First-principles data

δ-TaN [Fm$\bar{3}$m, No. 225], compare: structure / DFT-PBEsol / PBEsol equilibrium volume 10.47 Å3/atom / E$_{f}$ (PBEsol) -1.044 eV atom⁻¹ [measured: TaN (P6/mmm): volume 11.28 Å³/atom (diffraction); TaN (phase not stated): formation enthalpy -58.2 kcal/mol (298 K)]
LiBiF6 [R-3] / r2SCAN, of the electrons alone, at long wavelengths / optical refractive index 1.527 / linear birefringence 0.000
Hf$_{3}$MoC$_{4}$ [R$\bar{3}$m, No. 166] / DFT-r2SCAN / crystallographic density D$_{x}$ 11.88 g/cm^3 / formation energy with respect to competing phases 55 meV atom⁻¹ / cohesion energy 7.70 eV atom⁻¹ / Fermi-level density of states 0.22 per eV per atom
LiMnS2 [P4/mmm] / DFT-r2SCAN / enthalpy of formation -1.05 eV atom⁻¹
Cu$_{2}$CdGeTe$_{4}$ [I$\bar{4}$2m, No. 121] / DFT-r2SCAN / net magnetization 0.00 μB per atom
CaRe2P2 [I4/mmm] / DFT-r2SCAN (remark: the magnetic order is undecided) / largest site-resolved magnetic moment 0.14 Bohr magnetons / saturation magnetization 0.06 T / unsigned degree of spin polarisation at E$_{F}$ 23 % / ferromagnetic stabilization energy relative to the lowest competing magnetic order 2.2 meV per magnetic atom
BiSI [Pmmn, No. 59] / r2SCAN, on the structure from r2SCAN+D4, of the electrons alone / refractive index from the r2SCAN meta-GGA 2.927 / r2SCAN birefringence 0.936
Li$_{2}$Cu$_{2}$TiS$_{4}$ [I$\bar{4}$2m, No. 121] / DFT-HSE06 / enthalpy of formation -1.15 eV atom⁻¹
SiI2 [P-3m1] / r2SCAN+D4 / minimum energy spacing between the highest and second-highest valence bands near the band edge 1.42 eV / effective hole mass m$_{h}$* along the direction of smallest mass 0.88 m₀ / m$_{h}$* along the heaviest direction 1.41 m₀ / energy separation between the highest and second-highest valence bands at the VBM k-point 1.56 eV / electron effective mass averaged in the layer plane 0.25 m₀
RbBr$_{2}$F [P4/mmm, No. 123] / DFT-r2SCAN / crystallographic density D$_{x}$ 3.68 g/cm^3 / formation energy with respect to competing phases -2 meV atom⁻¹ / cohesion energy 2.54 eV atom⁻¹
MgIrH2 [P4/mmm] / DFT-r2SCAN / enthalpy of formation -0.29 eV atom⁻¹
CaSeBr [P2$_{1}$/c, No. 14] / vdW-DF-cx / net magnetization 0.00 μB per atom
Mg3TiN3F [R3m] / DFT-r2SCAN / G-modulus 113 GPa / elastic modulus (E) 270 GPa
NaCaPt2P2 [P-6m2] / r2SCAN+rVV10, for the best-conducting or the mean polarisation / E$_{pl}$ of the lowest plasmon mode (best-conducting or average polarization) 16.11 eV
Cd(NO$_{3}$)Cl [P2$_{1}$, No. 4] / r2SCAN+rVV10 / net magnetization 0.00 μB per atom
NaAu$_{4}$Hg [F$\bar{4}$3m, No. 216] / r2SCAN with the coupling to phonons / r2SCAN Sommerfeld coefficient 4.35 mJ/(mol K²)